zabuyelite (Li2CO3): theory against experiment

### Volume
| source | value | notes |
|---|---|---|
| DFT-PBE | 10.1 Å³/atom | calculated |
| optB88-vdW | 9.73 Å³/atom | calculated |
| MACE-MPA-0 (a learned potential that was trained on PBE), at its own relaxed structure and not DFT's | 10.16 Å³/atom | calculated |
| r2SCAN0 | 9.46 Å³/atom | calculated |
| SCAN | 9.55 Å³/atom | calculated |
| r2SCAN+D4 | 9.52 Å³/atom | calculated |
| revPBE+D3 | 9.6 Å³/atom | calculated |
| r2SCAN+D3 | 9.42 Å³/atom | calculated |
| vdW-DF-cx | 9.92 Å³/atom | calculated |
| PBE0 | 9.76 Å³/atom | calculated |
| DFT-PBEsol | 9.701 Å³/atom | calculated |
| LAK | 9.61 Å³/atom | calculated |
| DFT-r2SCAN | 9.63 Å³/atom | calculated |
| DFT-HSE06 | 9.78 Å³/atom | calculated |
| measured | 9.88 Å³/atom | diffraction |
| measured | 9.74 Å³/atom | diffraction |
| measured | 9.74 Å³/atom | diffraction |
| measured | 9.73 Å³/atom | diffraction |

### Highest zone-center phonon (calculated without LO-TO splitting)
| source | value | notes |
|---|---|---|
| DFT-PBE | 1449 cm⁻¹ | calculated |
| DFT-r2SCAN | 1489 cm⁻¹ | calculated |
| DFT-PBEsol | 1475 cm⁻¹ | calculated |
| measured | 1468 cm⁻¹ | powder, ATR infrared spectroscopy |